Formula & Space group & System & experiment & Method & Atomic volume [Å³ per atom] \\
\hline
rhombohedral La$_{2}$NP & R$\bar{3}$m, No. 166 & - & - & vdW-DF2 & 24.5 \\
trigonal ordered In$_{0.25}$Al$_{0.75}$N & P3m1, No. 156 & under biaxial strain of -1% in the (0001) plane & - & GGA-PBE & 11.8 \\
α-Sn & - & under biaxial strain of +0.5% in the (001) plane & unstrained Sn (Fd-3m): volume 34.19 Å³/atom (diffraction) & GFN1-xTB (tight binding) & 34.5 \\
orthorhombic Sr$_{2}$ZrTiO$_{6}$ & Pmm2, No. 25 & - & - & SevenNet-l3i5 (machine-learned potential) & 13.8 \\
trigonal ordered Ge$_{0.75}$Sn$_{0.25}$ & P3m1, No. 156 & - & - & GGA-PBE & 26.9 \\
monoclinic Zn$_{3}$Bi$_{2}$S$_{2}$Cl$_{8}$ & C2/m, No. 12 & - & - & PBE+D3(BJ) & 23.7 \\
TiSiN2O & Cc & at 8 GPa & - & vdW-DF-C09 & 11.7 \\
rock-salt CsBr & - & - & - & GGA-PBEsol & 46.4 \\
monoclinic TiPtSe$_{4}$ & P2/m, No. 10 & - & - & vdW-DF-cx & 21.7 \\
orthorhombic BaI2 & Pnma & - & volume 42.18 Å³/atom (diffraction) & MACE-MPA-0 (machine-learned potential) & 44.3 \\
orthorhombic Fe$_{5}$Ni & Cmmm, No. 65 & - & - & GGA-PBE & 11.6 \\
cubic ordered Ba$_{0.75}$Sr$_{0.25}$O & Pm$\bar{3}$m, No. 221 & uniaxial [001] strain of +4.5% & - & GGA-PBE & 21.1 \\
B5P3As2 & R3m & -1.5% uniaxial strain along [0001] & - & PET-OMAD-S (machine-learned potential) & 12.2 \\
rutile HfO$_{2}$ & P4$_{2}$/mnm, No. 136 & - & HfO2 (P21/c): volume 11.53 Å³/atom (diffraction) & GGA-PBE & 12.9 \\
tetragonal TaCoNiSi$_{2}$ & I$\bar{4}$m2, No. 119 & - & - & GGA-PBE & 12.8 \\
tetragonal Na$_{3}$V$_{6}$N$_{11}$ & P4bm, No. 100 & under biaxial strain of +2.4% in the (100) plane & - & r²SCAN & 14.3 \\
monoclinic ZnGeN$_{2}$ & P2$_{1}$/c, No. 14 & - & ZnGeN2 (Pna21): volume 11.40 Å³/atom (diffraction) & GGA-PBE & 12.4 \\
hexagonal Y$_{2}$BiP$_{3}$ & P$\bar{6}$m2, No. 187 & - & - & PET-MAD-S 1.6 (machine-learned potential) & 24.2 \\
tetragonal ordered Al$_{0.5}$Ga$_{0.5}$P & P$\bar{4}$m2, No. 115 & uniaxial [110] strain of -0.75% & - & GGA-PBE & 20.8 \\
NiAs-type CrSb & P63/mmc & - & volume 19.88 Å³/atom (diffraction) & r²SCAN & 21.1 \\
δ′-NbN & P63/mmc & - & volume 10.55 Å³/atom (diffraction) & GGA-PBEsol & 10.4 \\
c-BP & - & uniaxial [110] strain of -2% & unstrained BP (F-43m): volume 11.77 Å³/atom (diffraction) & CHGNet 0.3.0 (machine-learned potential) & 11.7 \\
monoclinic Sm$_{2}$Co$_{18}$Si$_{4}$C$_{3}$ & C2/m, No. 12 & - & - & GGA-PBE & 11.6 \\
B1 AgBr & - & pressure: 2 GPa & AgBr (Fm-3m) at ambient pressure: volume 24.07 Å³/atom (diffraction) & PBEsol+D3 & 21.5 \\